First-principles data

formula  space group  case  theory  remark  calculated band-gap energy [eV]  observed
HgKLiTe  F-43m  -  mBJ  -  1.96  -
Ru2VSi  Fm-3m  P = 7.5 GPa  r2SCAN+rVV10  not the ground state  0.00  -
ScVO2Cl2  Pmm2  -  HSE06+D3(BJ)  -  2.49  -
CuNiLaSi  P63mc  constrained to the SrNiCuSi lattice  HSE06  -  0.00  -
BiCs4AsSb4  Fmm2  -  TPSSh  -  0.75  -
InK2Br5  C2  -  r2SCAN  -  3.24  -
AlIn3Mg2O8  R-3m  -  evGW0@PBEsol  -  4.09  -
Sn2Ca  Cmcm  -  HSE06  -  0.00  -
Mg2ZnO3  P3m1  at 6 GPa  N12-SX  -  4.02  -
AlZnAsS  R3m  -  r2SCANh  -  2.37  -
RuB2  Pmmn  +0.5% biaxial strain in the (010) plane  HSE06  -  0.00  unstrained RuB2 (orthorhombic layered, puckered boron honeycomb, Pmmn): band gap 0 eV (metallic, no gap)
lithium peroxide  P42/mnm  -  HSE06  -  5.41  LiO (P63/mmc): optical gap 3.0 eV (powder, 295 K, UV/Vis diffuse reflectance)
Ag2Ga2TeS3  C2  -  HSE12s  -  2.04  -
NbRbCs2Se3Te  Cm  -  r2SCAN  -  2.14  -
Al2In5P4As3  R3m  -  HSE06  -  1.26  -
GaNi4Ti  F-43m  constrained to the ZrNi4Ga lattice  PBEsol  -  0.00  -